Compound; Symmetry; experiment; Functional; Result
SrCaVF6; P-31c; -; r2SCAN+U; "slope of Eg versus pressure 12.7 meV/GPa; calculated band gap volume deformation potential -0.77 eV; calculated volume deformation potential of the minimum direct band gap -0.82 eV; d(log moment)/d(log volume) 0.01; bulk modulus B 60.7 GPa"
TiAlSr2S5; Cmc21; -; r²SCAN; "slope of Eg versus pressure -17.0 meV/GPa; calculated band gap volume deformation potential 0.88 eV; calculated volume deformation potential of the minimum direct band gap 0.92 eV; d(log moment)/d(log volume) 0.17; bulk modulus B 52.1 GPa"
Ba3Al10GeO20; C2/m; -; r²SCAN; "slope of Eg versus pressure 48.6 meV/GPa; calculated band gap volume deformation potential -6.59 eV; calculated volume deformation potential of the minimum direct band gap -6.10 eV; bulk modulus B 136 GPa"
AlAg7F12; P-1; -; r²SCAN; "slope of Eg versus pressure 24.0 meV/GPa; calculated band gap volume deformation potential -1.00 eV; calculated volume deformation potential of the minimum direct band gap -0.52 eV; d(log moment)/d(log volume) -0.66; bulk modulus B 41.5 GPa"
SrCuSbSe3; P21/m; -; r2SCAN+rVV10; "slope of Eg versus pressure 74.5 meV/GPa; calculated band gap volume deformation potential -3.59 eV; calculated volume deformation potential of the minimum direct band gap -3.75 eV; bulk modulus B 48.1 GPa"
Ru2SrO6; P-31m; -; r²SCAN; "slope of Eg versus pressure -6.5 meV/GPa; calculated band gap volume deformation potential 0.60 eV; calculated volume deformation potential of the minimum direct band gap 0.35 eV; d(log moment)/d(log volume) 0.23; bulk modulus B 92.0 GPa"
Sn4InAs5; R3m; -; r2SCAN+rVV10; "slope of Eg versus pressure -78.0 meV/GPa; calculated band gap volume deformation potential 1.54 eV; calculated volume deformation potential of the minimum direct band gap 1.55 eV; bulk modulus B 19.7 GPa"
wurtzite CdTe; P63mc; "CdTe (F-43m): pressure slope of the gap 80 meV/GPa; CdTe (zincblende, F-43m): bulk modulus 42 GPa (powder, high-pressure XRD)"; r2SCAN+rVV10; "slope of Eg versus pressure 76.4 meV/GPa; calculated band gap volume deformation potential -3.24 eV; calculated volume deformation potential of the minimum direct band gap -3.24 eV; bulk modulus B 42.3 GPa"
Fe2CsSe3; Cmcm; -; r2SCAN+rVV10; "slope of Eg versus pressure -44.4 meV/GPa; calculated band gap volume deformation potential 0.84 eV; calculated volume deformation potential of the minimum direct band gap 0.85 eV; d(log moment)/d(log volume) 0.18; bulk modulus B 18.9 GPa"
C14H30N4O10; P-1; -; r2SCAN+rVV10; "slope of Eg versus pressure -21.2 meV/GPa; calculated band gap volume deformation potential 0.37 eV; calculated volume deformation potential of the minimum direct band gap 0.30 eV; bulk modulus B 17.4 GPa"
InAgSeS; I212121; -; r2SCAN+rVV10; "slope of Eg versus pressure 27.2 meV/GPa; calculated band gap volume deformation potential -1.53 eV; calculated volume deformation potential of the minimum direct band gap -1.53 eV; bulk modulus B 56.1 GPa"
YbHCl; P4/nmm; -; r²SCAN; "slope of Eg versus pressure -54.1 meV/GPa; calculated band gap volume deformation potential 2.51 eV; calculated volume deformation potential of the minimum direct band gap 2.32 eV; bulk modulus B 46.4 GPa"
dehydroxylated pyrophyllite (Al2Si4O11); -; -; r2SCAN+rVV10; "slope of Eg versus pressure 26.0 meV/GPa; calculated band gap volume deformation potential -1.12 eV; calculated volume deformation potential of the minimum direct band gap -1.12 eV; bulk modulus B 43.1 GPa"
Bi2Sr5O2; P4/mmm; -; r2SCAN+rVV10; "slope of Eg versus pressure -9.0 meV/GPa; calculated band gap volume deformation potential 0.43 eV; calculated volume deformation potential of the minimum direct band gap 0.43 eV; bulk modulus B 47.5 GPa"
GaInCu2Te4; I-4; -; r2SCAN+rVV10; "slope of Eg versus pressure 75.6 meV/GPa; calculated band gap volume deformation potential -4.15 eV; calculated volume deformation potential of the minimum direct band gap -4.15 eV; bulk modulus B 54.8 GPa"
MoLaBa2O6; P21/c; -; r2SCAN+U; "slope of Eg versus pressure -7.7 meV/GPa; calculated band gap volume deformation potential 0.98 eV; calculated volume deformation potential of the minimum direct band gap 0.95 eV; d(log moment)/d(log volume) 0.45; bulk modulus B 127 GPa"